DFT results

According to r2SCAN meta-GGA, trigonal CdSiMoO6 (P312) (remark: doubtful) has a hole effective mass (harmonic mean over directions) of 1.162 m0. According to GGA-PBEsol, orthorhombic CoPdB (Fmmm) has a mean density of states in a window of roughly ±0.2 eV centred on EF of 0.862 states/eV per atom, a spin polarization ratio near the Fermi energy of -45.97 % and a highest spin moment of any atom of 0.955 μ_B. According to GGA-PBEsol, tetragonal Ni3Ag4 (I4/mmm) (in the Ni3Cu4 lattice) has a magnetization M of 0.09 μ_B/atom. According to TPSS, a two-dimensional crystal of gold monobromide (AuBr) (+3% in-plane uniaxial strain perpendicular to the shortest lattice vector) has a conduction band minimum below the vacuum level of 3.28 eV. At the vdW-DF2 level, MgZnSe2 (P3m1) shows a C33 of 83.98 GPa and a C44 of 17.83 GPa. At the GGA-PBE level, cubic strontium zirconium oxide (Pm-3m) shows a relative permittivity εr (electronic contribution, averaged over directions) of 4.587, a polarization-averaged long-wavelength refractive index of 2.142 and an extraordinary minus ordinary refractive index of 0.000. At the GGA-PBEsol level, tetragonal FeGa2Te4 (P-42m) (at a pressure of 3 GPa) shows a cell volume per atom of 27.1 Å³ per atom. At the rev-vdW-DF2 level, tetragonal BFO (BiFeO3) (P4mm) (at a pressure of 2 GPa) shows a cell volume per atom of 12.8 Å³ per atom. In the lab, BiFeO3 (R3c) at ambient pressure shows a volume of 12.40 Å³/atom (10 K, diffraction). At the rSCAN level, monoclinic Zr3CN2 (C2/m) (ordered C2/m structure with 50% unlike-atom pairs) shows a theoretical E_gap of 0.00 eV. According to GGA-PBEsol, monoclinic dirubidium molybdate (Rb2MoO4) (C2/m) (+0.75% uniaxial deformation along [100]) (remark: doubtful) has a CBM effective mass of 1.89 m0. According to SevenNet-0 (machine-learned potential), rhombohedral ordered Hf0.5Ti0.5C (R-3m) has an E_f of -0.92 eV/atom. According to RPBE, tetragonal ordered Zr0.5Ti0.5N (P4/mmm) has a mean density of states in a window of roughly ±0.2 eV centred on EF of 0.435 states/eV per atom and an average electron speed at the Fermi level of 6.992 10⁵ m/s. According to vdW-DF-C09, monoclinic FeCr2S2Se2 (C2/m) ((001) in-plane biaxial strain of -0.8%) has a magnetization M of 0.30 μ_B/atom. According to PET-OMat-S (machine-learned potential), CsPbF3 (Pm-3m) (on the lattice of CsCaF3) (remark: without LO-TO splitting) has a maximum zone-center phonon frequency (no LO-TO splitting) of 340 cm⁻¹. According to GGA-PBEsol, tetragonal InPS4 (I-4) ((100) in-plane biaxial strain of -1.5%) has an energy difference ΔE with respect to the unstrained lattice of 1.567 meV per atom and a ⟨σ∥⟩ (tension positive) of -0.716 GPa. According to PBE+D3(BJ), Sn3SiO8 (Cmmm) (+2% biaxial strain in the (100) plane) has a CBM effective mass of 0.15 m0. According to GGA-PBEsol, tetragonal TlAgSe (P4/mmm) (at a pressure of 15 GPa) has a lattice parameter a of 3.497 Å, a lattice constant c of 5.460 Å, a mass per unit volume of 9.730 g/cm3 and a mean distance to the closest neighbouring atom of 2.558 Å. As measured, TlAgSe (TiNiSi type, Pnma) at ambient pressure has a density of 8.93 g/cm³ (X-ray diffraction). At the MACE-MPA-0 (machine-learned potential) level, monoclinic GeSn2SiO8 (C2/m) shows a frequency of the lowest Γ-point optical mode (negative values denote imaginary frequencies) of 125.4 cm⁻¹. At the AM05 level, BaPb3 (Pm-3m) shows an E_f of -0.44 eV/atom. In experiments on BaPb3 (R-3m), the formation enthalpy is -42 kcal/mol (298 K). According to GGA-PBEsol, WRuO4 (Cmmm) (+1% biaxial strain in the (010) plane) has a distance from ruthenium to the furthest atom in its first coordination sphere of 2.034 Å and an out-of-plane strain normal to (010) of -0.385 %. At the GW (G0W0@PBE) level, cubic boron nitride (BN) (F-43m) (at a pressure of 4.5 GPa) shows a theoretical Eg^dir of 11.05 eV. In experiments on BN (hexagonal (h-BN), P63/mmc), the smallest direct gap is 6.4 eV (film, 300 K, photocurrent spectroscopy). According to GGA-PBEsol, monoclinic ordered In0.125Al0.875N (Cm) has a shortest In–neighbor distance in the first coordination shell of 2.065 Å and a distance from indium to the furthest atom in its first coordination sphere of 2.139 Å. According to GGA-PBE, CuPt-ordered Ga2AsSb (R3m) (remark: doubtful) has a lattice constant c of 20.78 Å. According to GGA-PBE, a two-dimensional crystal of BiNbSe4 (+1.5% in-plane uniaxial strain perpendicular to the shortest lattice vector) has a work function φ of 5.76 eV.